First-principles data

Task: estimate the r²SCAN result for ZrTiWSi6 (P2, No. 3).
Answer: unit-cell edge length a 4.777 Å, lattice parameter b 6.585 Å, c-axis lattice parameter 4.779 Å, crystal density 6.229 g/cm^3, avg. NN distance r_NN 2.552 Å and interaxial angle β in the conventional cell 119.4 °

Task: estimate the MACE-MPA-0 (machine-learned potential) result for Sr2HfRuO6 (I4/m).
Answer: min. optical phonon freq. at Γ (imag. as negative) -36.33 cm-1

Task: estimate the GGA-PBE result for Ca3Ag3P2As (P-6, No. 174) (remark: doubtful: it includes the strain energy of another functional's geometry).
Answer: formation enthalpy -0.76 eV per atom

Task: estimate the PBE+D3(BJ) result for zirconium nitride bromide (Pmmn, No. 59) (using the ZrNI cell parameters).
Answer: polycrystalline shear modulus in the Voigt-Reuss-Hill approximation 15.74 GPa, VRH Young's modulus 36.59 GPa and isotropic Poisson ratio (VRH) 0.162

Task: estimate the LDA result for TiCrN2 (Fd-3m, No. 227) (remark: doubtful: it includes the strain energy of another functional's geometry).
Answer: formation enthalpy -1.39 eV per atom

Q: What does revPBE+D3(BJ) give for Ga3As2Sb (Imm2, No. 44) (-3% isotropic strain within the (100) plane)?
A: The strain energy E_s is 19.08 meV per atom and the avg. in-plane stress (+ = tension) is -4.233 GPa.

Task: estimate the LAK result for W2SnReS8 (P3m1, No. 156).
Answer: average DOS within approximately ±0.4 eV of the Fermi level 0.204 states/eV per atom

Q: What does GGA-PBE give for In2Al4N5P (P3m1, No. 156)?
A: The average DOS within approximately ±0.4 eV of the Fermi level is 0.122 states/eV per atom.

Task: estimate the GGA-PBEsol result for MnO (P42/mmc) (remark: not the ground state; without LO-TO splitting).
Answer: highest optical phonon frequency at Γ 622 cm-1
As measured, MnO (rock salt, paramagnetic, Fm-3m) has a highest zone-centre phonon of 262.1 cm⁻¹ (300 K, inelastic neutron scattering).

Q: What does LDA give for ScAl2N3 (P3m1, No. 156)?
A: The computed energy gap is 2.83 eV.

Q: What does GGA-PBE give for FeNi (Pm-3m, No. 221)?
A: The atomic volume is 11.6 Å^3/atom.
As measured, FeNi (P4/mmm) has a volume of 11.49 Å³/atom (diffraction).

Task: estimate the LDA result for zinc blende gallium nitride (F-43m, No. 216).
Answer: polycrystalline shear modulus in the Voigt-Reuss-Hill approximation 111.9 GPa and VRH Young's modulus 283.4 GPa
When GaN (F-43m) is measured, the Young's modulus is 293 GPa (film, Berkovich nanoindentation). When GaN (P63mc) is measured, the shear modulus is 118 GPa.